Simulation summary

With LDA, we obtain for Bi2Ge3O9 in P63/m, hexagonal a formation energy per atom of -1.78 eV/atom. With r2SCAN+rVV10, we obtain for barium iron fluoride (BaFeF4) in Cmc21, orthorhombic a formation energy per atom of -3.32 eV/atom. Calculations on lithium palladium boride (Li2Pd3B) in P4332, cubic with B3LYP yield a formation energy per atom of -0.58 eV/atom. Calculations on calcium oxide (CaO) with revPBE+D3 yield a formation energy per atom of -3.07 eV/atom. Measurements on it find a formation enthalpy of -635 kJ/mol (298 K, Kubaschewski thermochemical tables). With OFR2, we obtain for spinel Cr2CdS4 a formation energy per atom of -0.86 eV/atom. Calculations on Na2SiO3 in Cmc21, orthorhombic with optB86b-vdW yield a formation energy per atom of -2.47 eV/atom. In the lab, Na2SiO3 (Cmc21) shows a formation enthalpy of -1554.9 kJ/mol (298 K). With PET-OMat (a learned potential that was trained on PBE), at its own relaxed structure and not DFT's, we obtain for cubic Laves phase Ir2Gd a formation energy per atom of -0.78 eV/atom. Experimentally, Ir2Gd (Fd-3m) has a formation enthalpy of -210 kJ/mol (powder, direct synthesis calorimetry). Calculations on scheelite-type NaIO4 with r2SCANh yield a formation energy per atom of -0.66 eV/atom. Experiment gives it a formation enthalpy of -429.3 kJ/mol (298.15 K). With r²SCAN, we obtain for cubic spinel In2CdO4 a formation energy per atom of -1.70 eV/atom. With revPBE, we obtain for L12 Pt3Lu a formation energy per atom of -1.01 eV/atom. Calculations on antifluorite K2Se with r2SCAN0 yield a formation energy per atom of -1.34 eV/atom. In the lab, K2Se (Fm-3m) shows a formation enthalpy of -394 kJ/mol (298 K, thermochemical tables). With vdW-DF-cx, we obtain for Hf3Ge2 in P4/mbm a formation energy per atom of -0.76 eV/atom. Calculations on Cu3Bi6S10I in Pnma, orthorhombic with r2SCAN+rVV10 yield a formation energy per atom of -0.40 eV/atom. With PET-MAD (a learned potential that was trained on r2SCAN), at its own relaxed structure and not DFT's, we obtain for AlH3 in R-3c a formation energy per atom of -0.07 eV/atom. Experimentally, it has a formation enthalpy of -11 kJ/mol, or -0.0285 eV/atom (298 K, polymeric solid). Calculations on FeAl intermetallic in Pm-3m, cubic with vdW-DF-cx yield a formation energy per atom of -0.33 eV/atom. In experiments on it, the formation enthalpy is -50 kJ/mol (thermochemical measurement). With r2SCAN0, we obtain for α-NbO2 in I41/a a formation energy per atom of -2.85 eV/atom. In experiments on it, the formation enthalpy is -799.3 kJ/mol (298 K). With vdW-DF2, we obtain for CeRhAs in Pnma a formation energy per atom of -1.08 eV/atom. Calculations on stephanite (Ag5SbS4) with r2SCAN+D3 yield a formation energy per atom of -0.17 eV/atom. With AM05, we obtain for chalcopyrite ZnSiP2 in I-42d a formation energy per atom of -0.32 eV/atom. As measured, it has a formation enthalpy of -123.9 kJ/mol, or -0.321 eV/atom. Calculations on hexagonal LaBr3 in P63/m with HSEsol yield a formation energy per atom of -2.27 eV/atom. Experimentally, it has a formation enthalpy of -907.09 kJ/mol (298 K). With PBE, we obtain for ZrTe3O8 in Ia-3, cubic a formation energy per atom of -1.61 eV/atom. Calculations on NbS2Cl2 in C2/m, monoclinic with B3LYP (remark: it relaxed far from the starting structure) yield a formation energy per atom of -1.17 eV/atom. Calculations on GdNO5H2 in P21, monoclinic with vdW-DF3-opt2 yield a formation energy per atom of -1.63 eV/atom. Calculations on LiF in Fm-3m with BEEF-vdW, with its ensemble's spread yield a formation energy per atom of -3.07 eV/atom. In experiments on it, the formation enthalpy is -617 kJ/mol (rock-salt, sum of Born-Haber cycle steps). With r2SCANh, we obtain for PdI2O6 in Pbca, orthorhombic a formation energy per atom of -0.28 eV/atom. With PBE, we obtain for α-Sn2Hg3K2S8 a formation energy per atom of -0.54 eV/atom. Calculations on AlB2-type UB2 with revPBE yield a formation energy per atom of -0.59 eV/atom. Experimentally, UB2 (P6/mmm) has a formation enthalpy of -39.3 kcal/mol (298 K). Calculations on orthoferrite SmFeO3 in Pnma with rVV10 yield a formation energy per atom of -2.58 eV/atom. As measured, it has a formation enthalpy of -2.834 eV/atom (compiled experimental thermochemistry). Calculations on samarium scandium oxide (SmScO3) in Pnma, orthorhombic with rVV10 yield a formation energy per atom of -3.73 eV/atom. With vdW-DF3-opt2, we obtain for SnTi2C MAX phase a formation energy per atom of -0.79 eV/atom. With PBE+U, we obtain for RbCoF3 in Pm-3m a formation energy per atom of -2.64 eV/atom. Calculations on cesium mercury selenide (Cs2HgSe2) in Pbam, orthorhombic with HSEsol yield a formation energy per atom of -0.99 eV/atom.